First-principles data

## Cu2GaAlO4 [C2/m, monoclinic], (001) plane strained biaxially by -0.5%
PBE results
longest distance from Ga to its first shell of neighbours: 2.018 Å

## RuIr5 [C2/m], -3.6% uniaxial strain along [001]
WC results
density of states within about 0.2 eV of the Fermi level: 0.834 states/eV per atom

## InVSe4 [Cmmm, orthorhombic], under 5 GPa
PBE results
net magnetic moment: 0.10 μB per atom

## ZrTiSn2Te8 [P2/m, monoclinic], biaxially strained by +1.6% in the (100) plane, cell otherwise fixed
PBE+D3(BJ) results
mean distance to the nearest neighbour: 2.853 Å
shortest distance from Ti to its first shell of neighbours: 2.750 Å
longest distance from Ti to its first shell of neighbours: 2.794 Å

## MgZn2O3 [P3m1, trigonal], -1% uniaxial strain parallel to [1-100]
PBEsol results
hole mass (harmonic mean over directions): 0.797 m_e
energy relative to the unstrained cell: 0.483 meV/atom
uniaxial stress, positive in tension: -1.209 GPa

## Ag5NiSn2 [Pmm2], -2% uniaxial strain along [100]
LDA results
density of states within about 0.2 eV of the Fermi level: 0.314 states/eV per atom
uniaxial stress, positive in tension: -2.525 GPa

## Al2SiO5 [Cmcm]
PBE+D3(BJ) results
remark: doubtful: it includes the strain energy of another functional's geometry
formation energy: -2.88 eV per atom
measured: Al2SiO5 (sillimanite, Pnma): formation enthalpy -2586.4 kJ/mol (298 K)

## monoclinic caustic soda
r2SCAN+D4 results
computed smallest direct gap: 3.780 eV

## cubic perovskite lanthanum scandium oxide
GW (G₀W₀@PBE) results
computed band gap: 3.85 eV
measured: LaScO3 (Pnma): band gap 6.0 eV (onset of optical conductivity)

## PbSi2N4 [Cc, monoclinic]
PBE results
density: 6.255 g/cm³
mean distance to the nearest neighbour: 1.791 Å
lattice constant a: 6.719 Å
lattice constant b: 10.16 Å
lattice constant c: 5.906 Å
β of the conventional cell: 122.7 °

## NaLaAu4O8 [I-4, tetragonal]
MACE-MPA-0+D3(BJ) (machine-learned potential) results
volume: 13.7 Å³ per atom

## ordered Cs0.5Rb0.5H [P4/mmm, tetragonal]
PBE0 results
computed smallest direct gap: 3.782 eV

## ScInAlN3 [I4mm], -1% uniaxial strain along [110]
PBEsol results
mean transverse strain: 0.288 %

## Cu2GaAl2 [P3m1, trigonal]
MACE-MPA-0 (machine-learned potential) results
lowest optical phonon at the zone centre (negative if imaginary): 92.23 cm⁻¹

## hexagonal Mg2Ni [P6222], -2% uniaxial strain along [0001]
PW91 results
density of states within about 0.4 eV of the Fermi level: 0.445 states/eV per atom

## PbBi2TiO6 [Pmm2]
PBEsol results
formation energy: -1.66 eV per atom

## ordered Sn0.125Si0.375Ge0.5 [P3m1, trigonal]
PET-MAD-S 1.6 (machine-learned potential) results
volume: 23.1 Å³ per atom

## Ba3SrZr2Nb2O12 [I4mm, tetragonal], -0.5% uniaxial strain parallel to [001]
PBEsol results
lattice constant a: 5.824 Å
lattice constant c: 16.38 Å
density: 6.335 g/cm³
mean distance to the nearest neighbour: 2.206 Å
shortest distance from Ba to its first shell of neighbours: 2.880 Å
longest distance from Ba to its first shell of neighbours: 2.967 Å

## GeSnO3 [Pm-3m, cubic]
SevenNet-l3i5 (machine-learned potential) results
formation energy: -0.92 eV per atom

## Hf2ZrCr2N5 [R3m]
LDA results
density of states within about 0.2 eV of the Fermi level: 0.427 states/eV per atom
spin polarisation near the Fermi level: 14.31 %
largest spin moment on one atom: 1.913 μB

## MgCd5Se3Te3 [P3m1, trigonal]
PET-OMAD-S (machine-learned potential) results
bulk modulus: 44 GPa

## zirconium orthogermanate [P-4m2, tetragonal]
PBE results
remark: doubtful
hole mass (harmonic mean over directions): 1.624 m_e

## ordered Cd0.5Zn0.5Se [P3m1, trigonal], under 4 GPa
r2SCAN results
remark: without LO-TO splitting
highest zone-center phonon frequency: 230 cm⁻¹

## Nb2O3Se [P3m1]
LDA results
density of states within about 0.2 eV of the Fermi level: 1.004 states/eV per atom

## TaNbBi2 [Cm]
PW91 results
remark: doubtful: it includes the strain energy of another functional's geometry
formation energy: 0.44 eV per atom

## Ba3BPO3 [P63/mmc], +2% biaxial strain in the (0001) plane, other dimensions held
HSE06@PBE results
computed band gap: 2.18 eV

## CO2 [P42/mnm], at 9 GPa
LDA results
volume: 7.2 Å³ per atom
measured: CO2 (Pa-3) at ambient pressure: volume 14.82 Å³/atom (150 K, diffraction)

## EuIrGe3 [I4mm, tetragonal]
PBEsol results
volume: 19.3 Å³ per atom

## corrosive sublimate, 2D form
PET-OMat-S+D3(BJ) (machine-learned potential) results
lowest optical phonon at the zone centre (negative if imaginary): -33.08 cm⁻¹

## NiAs2 [Fm-3m]
PBEsol results
density of states within about 0.2 eV of the Fermi level: 0.297 states/eV per atom
mean Fermi velocity: 5.519 10⁵ m/s

## CaCrGeO5 [C2/c, monoclinic]
PBE+U results
largest spin moment on one atom: 2.210 μB

## ordered Ga0.75Al0.25N [P3m1, trigonal]
PET-MAD-S 1.6 (machine-learned potential) results
remark: without LO-TO splitting
highest zone-center phonon frequency: 767 cm⁻¹